With EAM (force field), we obtain for Al$_3$CuTi$_2$ (P6$_3$/mmc) (remark: doubtful: it relaxed to a cell whose proportions differ from the given one's by over 8%) a volume of 16.1 Å3/atom. Calculations on ZnHg$_2$Mg$_2$Te$_5$ (I$\bar{4}$m2) (+2% biaxial strain in the (001) plane) with AM05 yield a computed lowest direct bandgap of 0.505 eV. Calculations on Cu$_5$AgNi$_2$ (C2/m) with HSE06 yield a computed bandgap energy of 0.00 eV. With vdW-DF3-opt2, we obtain for AuPtTaMg (I$\bar{4}$m2) (remark: doubtful: it includes the strain energy of another functional's geometry) a total energy with respect to the P4mm-ordered phase of 9.306 meV atom⁻¹. Calculations on AlGa$_2$Ag$_3$SeS$_5$ (P1) with r2SCAN yield a volume of 21.9 Å3/atom. Calculations on TaMo$_2$VTe$_8$ (P3m1) with rev-vdW-DF2 yield a formation energy of -0.27 eV/atom. With LDA, we obtain for AlPt$_4$ (I4/m) a DOS within ~0.2 eV of E$_F$ of 1.046 states/eV per atom. With PBEsol, we obtain for Ti$_3$N$_4$ (titanium(IV) nitride) (Pnma) a mass per unit volume of 4.854 g/cm³, an average distance from each atom to its closest neighbor of 1.971 Å, an a-axis length of 9.213 Å, a lattice constant b of 2.985 Å, a unit-cell parameter c of 9.935 Å and a mean first-shell distance ⟨R⟩ for the Ti site of 2.095 Å. With PBEsol, we obtain for Zr$_4$AgC$_2$Bi (P$\bar{6}$m2) a formation energy of -0.62 eV/atom. With r2SCAN+D3(BJ), we obtain for CClN (Pmmn) (at 1.5 GPa) (remark: without LO-TO splitting) a highest-frequency Γ mode without LO–TO splitting of 2272 1/cm. In the lab, CClN (Pmmn) at ambient pressure shows a highest zone-centre phonon of 2210 cm⁻¹ (polycrystal, 78 K, Raman). Calculations on Co$_2$Mn$_2$Y (I4/mmm) (+0.5% biaxial strain in the (110) plane) with PBEsol+DMFT yield a computed bandgap energy of 0.00 eV. Calculations on Al$_7$P$_4$Sb$_3$ (R3) (-1% biaxial strain in the (11-20) plane) with SG4 (remark: doubtful) yield an effective mass of electrons of 0.30 m_0. Calculations on Al$_4$InAsPSb$_3$ (P1) (P1 order with 60% unlike pairs) with PET-OMAD-S+D3(BJ) (machine-learned potential) yield a volume of 25.8 Å3/atom. With r2SCAN, we obtain for SnMg$_2$GeP$_4$ (I$\bar{4}$) an incompressibility of 68 GPa. Calculations on C$_8$H$_{10}$ (P2$_1$/c) with PET-OMat-S+D3(BJ) (machine-learned potential) yield a volume of 8.6 Å3/atom. In the lab, C8H10 (P21/c) shows a volume of 9.18 Å³/atom (160 K, diffraction). With rMS-RPBEl, we obtain for Ca2MgAu4Ga3 (P-4m2) (remark: doubtful: it includes the strain energy of another functional's geometry) a formation energy of -0.64 eV/atom. With HSE06, we obtain for AgAlGeO4 (C2) a mass per unit volume of 4.439 g/cm³, an average distance from each atom to its closest neighbor of 1.823 Å, an a-axis length of 7.167 Å, a lattice constant b of 23.55 Å, a unit-cell parameter c of 5.078 Å and a lattice parameter β (conventional cell) of 134.7 degrees. With LDA, we obtain for UFe4C4 (I4/m) a magnetic moment per atom of 0.31 Bohr magnetons per atom. Calculations on CoNi (Pm$\bar{3}$m) with PBEsol yield a mass per unit volume of 9.260 g/cm³, an average distance from each atom to its closest neighbor of 2.393 Å, an a-axis length of 2.763 Å and an average Co-site bond length (8 nearest neighbors) of 2.393 Å. With optPBE-vdW, we obtain for Ni$_4$Fe$_3$Hf$_2$ (C2/m) (remark: doubtful: it includes the strain energy of another functional's geometry) a formation energy of -0.34 eV/atom. With r2SCAN, we obtain for TaPb$_2$ScO$_6$ (P4/mcc) a harmonic average of the effective mass of holes over crystal directions of 0.574 m_0 and a total energy with respect to the I4/m-ordered phase of 25.17 meV atom⁻¹. Calculations on Ni2SSe (Cmmm) with HSE06 (remark: doubtful: it includes the strain energy of another functional's geometry) yield a total energy with respect to the P$\bar{4}$m2-ordered phase of 26.33 meV atom⁻¹. With r2SCAN, we obtain for AlAuSe$_2$ (R$\bar{3}$m) a formation energy of -0.62 eV/atom. With PBEsol, we obtain for NbGeO4 (Cmmm) (+2% biaxial strain in the (001) plane) a volume of 10.8 Å3/atom.